DFT-PBEsol predicts that In5GaP4As2 [P3m1] (lattice parameters set to In5GaP4Sb2 values) has a calculated band gap of 0.0 eV.

r2SCAN+SOC predicts that ordered Hf0.5Ti0.5Zn [P4mm] has a calculated band gap of 0.0 eV.

DD-r2SCANH gives ordered Sn0.4Ge0.6S0.4Te0.6 [Cm] a calculated band gap of 0.8 eV.

DFT-HSE06 predicts that ScPt6Al [P4/mmm] has a calculated band gap of 0.0 eV.

HSEsol predicts that ReNiB2 [Amm2] has a calculated band gap of 0.0 eV.

LAK predicts that MnIn [P6/mmm] has a calculated band gap of 0.0 eV.

MS1 gives Hf2SnS2Se4 [P3m1] (-1.5% biaxial strain in the (0001) plane) a calculated band gap of 0.4 eV.

evGW@r2SCAN predicts that SrIn2P2 [P63/mmc] has a calculated band gap of 1.1 eV.

DFT-PBEsol predicts that Ta4AuC2As [P-6m2] has a calculated band gap of 0.0 eV.

MS1 predicts that In2Ga3AlN6 [P3m1] has a calculated band gap of 0.8 eV.

DSH gives AgBS2 [I-42d] a calculated band gap of 3.3 eV.

DFT-HSE06 gives BeHgS2 [Pmc21] a calculated band gap of 2.2 eV.

optPBE-vdW predicts that CaMgPt2Al [I-4m2] has a calculated band gap of 0.0 eV.

HSE12 gives OsRu3Se8 [R-3] a calculated band gap of 1.3 eV.

DFT (LDA) gives MnNiPdSe6 [P312] (remark: not the ground state) a calculated band gap of 0.0 eV.

DSH gives Y2B2O4SeS [Cm] a calculated band gap of 4.6 eV.

DFT-HSE06 predicts that CuPt2Zn [I-4m2] has a calculated band gap of 0.0 eV.

HSE06+D3(BJ) predicts that ordered Hf0.5Zr0.5SeTe [C2/m] (ε_biax = -2.4% in the (100) plane) has a calculated band gap of 0.0 eV.

In the lab, unstrained BP (F-43m) shows a band gap of 2.0 eV (300 K). DD-r2SCANH predicts that wurtzite BP [P63mc] (+2.25% biaxial strain in the (11-20) plane, other dimensions held) has a calculated band gap of 1.8 eV.

DFT (LDA) gives ordered Rb0.5K1.5TlI3 [C2] a calculated band gap of 3.1 eV.

DFT-PBEsol predicts that SrMn2Sb2 [P-3m1] (ε_biax = -1% in the (0001) plane) (remark: not the ground state) has a calculated band gap of 0.0 eV.

r2SCAN+SOC predicts that K5AuI4 [C2/m] has a calculated band gap of 3.7 eV.

DFT-HSE06 predicts that La6IrO12 [R-3] has a calculated band gap of 2.2 eV.

DFT-HSE06 predicts that RhCu2In [P4/mmm] (+2.4% strain along the [001] axis, no transverse cell relaxation) has a calculated band gap of 0.0 eV.

DFT-HSE06 gives BaMg2P2O8 [P-3] (on the lattice of SrMg2P2O8) a calculated band gap of 6.8 eV.

DFT-HSE06 gives MgHfGa6 [P4/mmm] a calculated band gap of 0.0 eV.

DFT-HSE06 predicts that IrRh [R-3m] has a calculated band gap of 0.0 eV.

DFT-HSE06 predicts that MgAuGaSe3 [Cm] (on the lattice of MgAgGaSe3) has a calculated band gap of 0.7 eV.

DFT-HSE06 predicts that ordered Mg0.5Zn0.5S0.25Te0.75 [Pmm2] (under uniaxial strain of +2% in the [100] direction) has a calculated band gap of 2.1 eV.

DFT-r2SCAN gives Ga2B4As3Sb3 [P3m1] a calculated band gap of 0.4 eV.

HISS+SOC gives TaZr2S6 [P-3m1] a calculated band gap of 0.0 eV.

DFT-r2SCAN predicts that BaMgS2 [Cmcm] has a calculated band gap of 2.7 eV.